ZrGeO4 (I41/a); a search for surface states (r2SCAN); calculated in-gap extent of unoccupied surface states below the bulk CBM: 0.00 eV; calculated extent of occupied surface states into the band gap: 0.11 eV; calculated combined extension of occupied and unoccupied surface states into the gap: 0.11 eV
orthorhombic Ho<sub>3</sub>TaO<sub>7</sub> (C222<sub>1</sub>); r²SCAN; bulk modulus B: 157 GPa
Ba2GaSe4 (P21/c); HSE; calculated band gap: 1.91 eV [measured: band gap = 1.63 eV (UV/vis/NIR diffuse reflectance)]
orthorhombic Bi<sub>2</sub>TiO<sub>5</sub> (Cmc2<sub>1</sub>); DD-r2SCANH with spin-orbit coupling; DD-r²SCANH E<sub>g</sub>(min. direct) − E<sub>g</sub>(fundamental): 0.02 eV
PbCl2-type stannous chloride; r2SCAN+rVV10; magnetization M: 0.00 μB per atom
tetragonal NiGeTeO<sub>6</sub> (P4<sub>2</sub>nm); r2SCAN+U; bulk modulus B: 212 GPa
stannite-type CZTSe; r2SCAN+rVV10; calculated band gap: 0.00 eV [measured: Cu2ZnSnSe4 (kesterite, I-4): band gap = 1.05 eV (300 K, direct)]
HfNb3C4 (Pm-3m), dilute Se solute; r²SCAN; ΔH<sub>sol</sub>(Se on C site): 1.65 eV; ΔH<sub>sol</sub>(Se on C site) at saturation: 2.86 eV; relaxation volume of Se on the C site: 15.7 Å3
tetragonal Ga<sub>2</sub>SiS (I-42d), neutral vacancy on the S sublattice; HSE; total magnetic moment change ΔM upon vacancy formation: 0.00 Bohr magnetons
monoclinic Ti<sub>47</sub>In<sub>16</sub>Sn (Cm); r²SCAN; bulk modulus B: 100 GPa
Li3AsO4 (Pmn21); r2SCAN+rVV10; volume per atom: 10.2 A^3/atom
cubic TaGe (P2<sub>1</sub>3), compare: mixture; GGA-PBEsol; PBEsol equilibrium volume: 16.42 A^3/atom; E<sub>f</sub> (PBEsol): -0.373 eV per atom
orthorhombic Ta<sub>2</sub>Pd (Fmmm); r2SCAN+rVV10; E<sub>surf</sub> for the lowest-energy termination of the most easily formed face: 1.91 J/m²; work function Φ for the most stable facet and termination: 4.17 eV
rhombohedral Hf<sub>2</sub>PSe<sub>2</sub> (R-3m); optB86b-vdW; volume per atom: 21.7 A^3/atom
Al7CrW12O48 (P1); HSE; calculated minimum direct band gap: 5.03 eV
NiBe3Cd4Sn8P16 (I-4); r²SCAN; largest site-resolved magnetic moment: 0.93 Bohr magnetons; net magnetization: 0.00 T; energy gain of the FM state over the most stable alternative spin configuration: -6 meV per magnetic atom
rhombohedral Ba<sub>2</sub>BiIrO<sub>6</sub> (R-3), (111) surface; r²SCAN; ΔE<sub>ads</sub> of undissociated H<sub>2</sub> at the r²SCAN level: -0.09 eV
Rb2Sn3O7 (Pnma); r²SCAN; calculated minimum direct band gap: 2.36 eV
Be2SnSiAs4 (I-4), Bi on Sn's site; the study of a defect (r2SCAN, against HSE06's band edges); defect formation energy (DFE) with E<sub>F</sub> at the center of the band gap, under defect-favoring growth conditions: 1.21 eV; ΔH<sub>f</sub> of the defect at E<sub>F</sub> = E<sub>VBM</sub> + E<sub>g</sub>/2 on its energetically preferred site, in its most favorable growth limit: 1.21 eV
tetragonal Rb<sub>4</sub>Mn<sub>3</sub>F<sub>10</sub> (I4/mmm); r2SCAN+U; bulk modulus B: 56 GPa
Ag4As2O5 (Pnna); HSE; formation energy from the elements: -0.59 eV per atom
orthorhombic barium uranate(IV) (Pnma); r²SCAN (remark: the magnetic order is undecided); magnetization M: 0.40 μB per atom
tetragonal ZrPt<sub>8</sub> (I4/mmm), (110) surface; r²SCAN; WF: 5.39 eV
Ti2Sn3O10 (Cmm2), In on Ti's site; the study of a defect (r2SCAN, against HSE06's band edges, with one trapped carrier's self-interaction removed); defect formation energy (DFE) with E<sub>F</sub> at the center of the band gap, under defect-favoring growth conditions: 0.56 eV